First-principles data

Task: estimate the DFT (PBEsol) result for Hf8B5C3 (I4/mmm).
Answer: volume per atom 13 Å³/atom

Task: estimate the PET-OMat-S (machine-learned potential) result for Mn2FeGe3 (Cmmm).
Answer: volume per atom 15 Å³/atom

Task: estimate the DFT (PBEsol) result for LaCu2AsP (Cmcm).
Answer: volume per atom 17 Å³/atom

Q: What does SevenNet-0 (machine-learned potential) give for KAuC2 (P42/mmc)?
A: The volume per atom is 27 Å³/atom.

Task: estimate the GAM result for Ba3CaS4 (Cmmm).
Answer: volume per atom 31 Å³/atom

Task: estimate the DFT (r2SCAN) result for Mg2Zn3CdSe4Te2 (Cm).
Answer: volume per atom 27 Å³/atom

Task: estimate the PET-MAD-S 1.6 (machine-learned potential) result for Sc2Al3InTe8 (C2/m).
Answer: volume per atom 30 Å³/atom

Q: What does CHGNet 0.3.0+D3(BJ) (machine-learned potential) give for Ca2AsI (R-3m)?
A: The volume per atom is 29 Å³/atom.
In experiments on Ca2AsI (R-3m), the volume is 31.10 Å³/atom (diffraction).

Task: estimate the hybrid DFT (HSE06) result for Zn3CdS4 (Pm).
Answer: volume per atom 21 Å³/atom

Task: estimate the MACE-MPA-0 (machine-learned potential) result for Sc3Zn7Ga2 (C2/m).
Answer: volume per atom 17 Å³/atom

Task: estimate the DFT (PBEsol) result for Ca3PClBr2 (P4/mmm).
Answer: volume per atom 27 Å³/atom

Task: estimate the PET-MAD-S 1.6 (machine-learned potential) result for MgLaCdIn (F-43m).
Answer: volume per atom 25 Å³/atom

Task: estimate the DFT (r2SCAN) result for Co4PdNi2 (Cm).
Answer: volume per atom 11 Å³/atom

Q: What does DFT (r2SCAN) give for Heusler TiCo2Si?
A: The volume per atom is 12 Å³/atom.

Task: estimate the DFT (PBEsol) result for ErMn2Si2 (I4/mmm).
Answer: volume per atom 15 Å³/atom

Q: What does BEEF-vdW give for FrCdP (P4/nmm)?
A: The volume per atom is 34 Å³/atom.